Simulation summary

orthorhombic Mn3FeSnAs (space group Pmm2, no. 25) was studied in r2SCAN, where its atomic volume equals 16.4 Å^3/atom.

tetragonal ordered Rb0.75Na0.25Au (space group I-4m2, no. 119) was studied in r2SCAN, where its atomic volume equals 34.0 Å^3/atom.

tetragonal ZrBe2Si2 (space group P4/mmm, no. 123) (spin-restricted) was studied in r2SCAN, where its atomic volume equals 13.5 Å^3/atom.

Experiment gives Y2NCl3 (C2/m) a volume of 21.86 Å³/atom (diffraction). Within r2SCAN, beta-Y2NCl3 (space group C2/m, no. 12) is found to have an atomic volume of 23.0 Å^3/atom.

monoclinic AuI2 (space group C2/m, no. 12) was studied in r2SCAN+D4, where its atomic volume equals 37.2 Å^3/atom.

Experiment gives Ba5SiO4Cl6 (C2/c) a volume of 24.78 Å³/atom (diffraction). Ba5SiO4Cl6 (space group C2/c) was studied in r2SCAN+rVV10, where its atomic volume equals 24.4 Å^3/atom.

Within r2SCAN, orthorhombic ReNF (space group Pnma, no. 62) is found to have an atomic volume of 12.2 Å^3/atom.

orthorhombic Li2Ni3TiO6 (space group Fmmm, no. 69) was studied in r2SCAN+U, where its atomic volume equals 9.0 Å^3/atom.